Calculated properties

With DFT (PBE), we obtain for SnSi₃Ge₄ [R3m] (ε_biax = -0.75% in the (0001) plane) a volume of 23.5 Å³/atom.

With DFT (PBE), we obtain for Ba₂OTe [R-3m] (ε_biax = +0.75% in the (11-20) plane) a volume of 31.3 Å³/atom. In the lab, unstrained Ba2OTe (P4/nmm) shows a volume of 31.49 Å³/atom (200 K, diffraction).

With optB88-vdW, we obtain for chromium titanium niobium nitride (CrTiNbN₃) [P3m1] (ε_biax = -1% in the (0001) plane) a density of states within about 0.2 eV of the Fermi level of 0.389 states/eV per atom, a spin polarisation near the Fermi level of -11.15 % and a largest spin moment on one atom of 2.182 μB.

Calculations on FeNbO₄ (iron orthoniobate) [Cmmm] (spin polarisation off) with DFT (PBEsol) (remark: doubtful) yield a density of states within about 0.4 eV of the Fermi level of 0.753 states/eV per atom and an energy relative to the ferromagnetic start of 197.6 meV per Fe atom.

Calculations on Mo₄Se₃Te₅ [Pm] (external pressure of 4 GPa) with r2SCAN+D3(BJ) yield a longest distance from Se to its first shell of neighbours of 2.642 Å and a change in volume of -7.233 %.

Calculations on zinc-blende mercuric sulfide with SevenNet-0+D3(BJ) (machine-learned potential) yield a longitudinal speed of sound in a polycrystal of 2.907 km/s, a transverse speed of sound in a polycrystal of 0.991 km/s and an elastic Debye temperature of 113.2 K. Measurements on HgS (cinnabar, P3121) find a longitudinal speed of sound of 2.4 km/s and a transverse speed of sound of 1.27 km/s. Measurements on HgS (phase not stated) find a Debye temperature of 152 K (calorimetric, extrapolated to 0 K).

With MACE-MPA-0 (machine-learned potential), we obtain for SnSi₅C₆ [R3] (ε_biax = -0.8% in the (0001) plane) a volume of 11.3 Å³/atom.

Calculations on lithium molybdenum selenide (LiMo₃Se₆) [P-3m1] with GFN1-xTB (tight binding) (remark: doubtful: it relaxed to a cell whose proportions differ from the given one's by over 8%) yield a bulk modulus of 52 GPa.

With r2SCAN meta-GGA, we obtain for Hf₃Ti₂Ga₃ intermetallic [P6₃/mcm] (+1.6% equibiaxial strain in (0001), other strain components zero) a magnetic moment of 0.21 μB/atom.

With DFT (PBE), we obtain for barium tin titanium oxide (Ba₂SnTiO₆) [P4/mmm] (ε_biax = -0.5% in the (110) plane) an electron effective mass of 0.66 m_e.

Calculations on Fe₆CoPt intermetallic [P4/mmm] with PET-OMat-S (machine-learned potential) yield a bulk modulus of 165 GPa.

Calculations on BN (boron nitride) [P-6m2] (ε_biax = +3% in the (0001) plane) with DFT-LDA yield a calculated band gap of 4.03 eV. Experiment gives unstrained BN (P-6m2) an optical gap of 6.04 eV (deep-UV cryogenic micro-photoluminescence of the exciton).

With r2SCAN meta-GGA, we obtain for ZrSn2PtTe8 [C2/m] a density of states within about 0.4 eV of the Fermi level of 0.416 states/eV per atom.

Calculations on a 2D slab of FeS (ferrous sulfide) (lattice parameters set to FeSe values) with SevenNet-0 (machine-learned potential) (remark: without LO-TO splitting) yield a highest zone-center phonon of 383 cm-1.

With rVV10, we obtain for MgGe₂HfO₅ [P3m1] an electron effective mass of 0.65 m_e.

With WC, we obtain for TiAl₂ intermetallic [I4/mmm] a volume of 15.9 Å³/atom. Experimentally, TiAl2 (Cmmm) has a volume of 16.09 Å³/atom (diffraction).

With WC, we obtain for Sr₂N (strontium subnitride) [R-3m] (+0.8% axial strain in the [0001] direction) a volume of 28.1 Å³/atom.

With PET-OMat-S (machine-learned potential), we obtain for mercury zinc sulfide (HgZnS₂) [P3m1] (ε_biax = +2% in the (11-20) plane) a volume of 23.9 Å³/atom.

Calculations on Na2BaNI [P4/mmm] with PW91+SOC yield a density of states within about 0.2 eV of the Fermi level of 0.313 states/eV per atom.

With DFT (PBEsol), we obtain for SnSi₃O₈ [Cmmm] (applied [010]–[001] shear of +2.25%) a hole mass (harmonic mean over directions) of 1.334 m_e, an energy relative to the unstrained cell of 1.725 meV/atom and a shear stress of 2.765 GPa.

Calculations on Ni7Al2Ge2 [P-6m2] (-1.5% biaxial strain in the (0001) plane) with MACE-MPA-0 (machine-learned potential) yield a volume of 12.2 Å³/atom.

Calculations on a 2D slab of TlGaS₂ (thallium gallium sulfide) (in-plane εxx = εyy = +1%) with DFT (PBEsol) yield a lowest optical phonon at the zone centre (negative if imaginary) of 47.22 cm⁻¹.

Calculations on lead titanium tin oxide (Pb₂TiSnO₆) [Fm-3m] with DFT (PBEsol) yield a hole mass (harmonic mean over directions) of 0.524 m_e, a shear modulus (Hill average) of 76.78 GPa, a Young's modulus (Hill average) of 200.5 GPa, an elastic constant C11 of 294.1 GPa and an elastic constant C12 of 110.9 GPa.

Calculations on Pd₂AuIn intermetallic [Fm-3m] (external pressure of 2.5 GPa) with DFT-LDA yield a volume of 15.7 Å³/atom.

With DFT-LDA, we obtain for Al₄AsSb₃ [Cmmm] (external pressure of 6 GPa) a density of states within about 0.2 eV of the Fermi level of 0.424 states/eV per atom.

With DFT (PBEsol), we obtain for NiZn intermetallic [P4/mmm] (lattice parameters set to PdZn values) a transverse speed of sound in a polycrystal of 2.253 km/s and an elastic Debye temperature of 310.9 K.

With rev-vdW-DF2, we obtain for molybdenum vanadium sulfide (MoVS₄) [P-6m2] (ε_biax = +2% in the (0001) plane) a lattice constant a of 3.228 Å, a lattice constant c of 11.98 Å, a density of 4.228 g/cm³, a mean distance to the nearest neighbour of 2.396 Å, a shortest distance from V to its first shell of neighbours of 2.371 Å and a longest distance from V to its first shell of neighbours of 2.371 Å.

With SCAN, we obtain for a sheet of SnGeSe4 (+1.2% biaxial strain in its plane) an ionization potential of 6.11 eV.

With rev-vdW-DF2, we obtain for Pb2CrN2 [I4/mmm] a density of states within about 0.2 eV of the Fermi level of 0.356 states/eV per atom and a largest spin moment on one atom of 2.148 μB.

With PET-OMAD-S (machine-learned potential), we obtain for indium gallium oxide (InGaO₃) [R32] (ε_biax = -1.5% in the (10-10) plane) an energy relative to the unstrained cell of 4.152 meV/atom and a mean in-plane stress, positive in tension of -4.089 GPa.

Calculations on α-germanium monotelluride [R3m] (+1.5% equibiaxial strain in (0001), other strain components zero) with HSE06@PBE yield a calculated smallest direct gap of 0.843 eV.

Calculations on 6H-silicon carbide [P6₃mc] with RPBE yield an energy relative to the R3m structure of -0.03 meV/atom.